First-principles data

Task: estimate the DFT code (r2SCAN) result for ZnTe–1% CdTe solid solution with 10^17.4 cm⁻³ As doping, grown at 950 °C (anion share 0.5) (remark: an upper limit).
Answer: log10 of the compensating charge concentration in cm⁻³ 12

Q: What does r2SCAN+rVV10 give for PbSnF8 (space group P4/mmm)?
A: The magnetic moment is 0.00 μ_B/atom.

Task: estimate the r2SCAN result for alpha-LiSiON.
Answer: E_f -2.04 eV/atom

Q: What does r2SCAN give for YPtP (space group P-6m2)?
A: The calculated density is 9.16 g/cm³, the decomposition energy ΔEd (compound minus competing phases) is -70 meV atom⁻¹, the atomisation energy per atom is 5.91 eV/atom and the density of states at the Fermi level is 0.36 per eV per atom.

Q: What does r2SCAN+rVV10 give for rhombohedral GeClF3 (space group R3m)?
A: The E_f is -2.18 eV/atom.

Q: What does VASP (PBEsol with hybrid band edges) give for synthetic diamond (C) grown at 1700 °C and containing boron impurities at 10^17.3 per cm³?
A: The log10 p (cm^-3) is 15.14, the log10 of the solubility limit in cm⁻³ is 19.76 and the supersaturation in energy terms is -1.78 eV.

Task: estimate the r2SCAN+rVV10 result for rhombohedral SnAl2Be2O7 (space group R32).
Answer: average volume per atom 12.3 A^3/atom

Task: estimate the r2SCAN result for tetragonal ZnCu2I4 (space group I-4).
Answer: calculated energy band gap 2.00 eV
When ZnCu2I4 (I-42m) is measured, the band gap is 3.1 eV (film, optical absorption).